DFT results

- ordered Ga0.4Al0.6P0.6Sb0.4 (space group Imm2): PBEsol average volume per atom 23.4 Å3/atom
- chalcopyrite copper aluminium ditelluride, at 1.5 GPa: PBEsol minimum optical phonon frequency ω_min at the Γ point (imaginary modes negative) 54.13 1/cm, Tr(κ_L)/3 at 300 K 13.12 W m-1 K-1, lattice thermal conductivity perpendicular to the c axis at 300 K 13.27 W m-1 K-1, c-axis κ_lat at 300 K 12.84 W m-1 K-1, mean κ_lat of the monoisotopic crystal at T = 300 K 13.46 W m-1 K-1; vs lab value: CuAlTe2 (chalcopyrite, I-42d) at ambient pressure: thermal conductivity 0.032 W/(cm K), thermal conductivity 0.0325 W/(cm K)
- Si3Ge2Sn (space group I-4m2): HSE06 computed bandgap 0.75 eV
- ordered Ta0.25Nb0.75Ru (space group Imm2): r²SCAN N(E) within ~0.4 eV of E_F 0.874 states/eV per atom, maximum zone-centre phonon frequency ω_max of the modelled cell 238.2 1/cm, TaRu–NbRu mixing energy (Cmmm endmembers as reference) 0.547 meV atom⁻¹
- AgCs2AlF6 (space group Fm-3m), on the lattice of AgTl2AlF6: DD-RSH-CAM computed minimum direct energy gap 9.090 eV
- Ni2CuIn4 (space group I4/mmm): r2SCAN+rVV10 ΔE_f -0.08 eV/atom
- K2NiF2Br2 (space group C2/m): r²SCAN (remark: doubtful: two programs disagree under PBEsol) computed bandgap 2.30 eV
- Mg2LiGaS4 (space group I-42m): PBEsol ε_s 7.2
- tungsten mononitride (space group P6_3mc): PET-OMat-S (machine-learned potential) average volume per atom 11.9 Å3/atom; vs lab value: WN (P-6m2): volume 10.23 Å³/atom (diffraction)
- Pd3HfSe5 (space group R3): optB86b-vdW computed bandgap 0.00 eV
- B19 MoRh (space group Pmma): PET-OMAD-S (machine-learned potential) (remark: without LO-TO splitting) highest optical phonon frequency at Γ 211 1/cm
- barium aluminum oxide (space group C2): r²SCAN (remark: doubtful) ε_s 12.6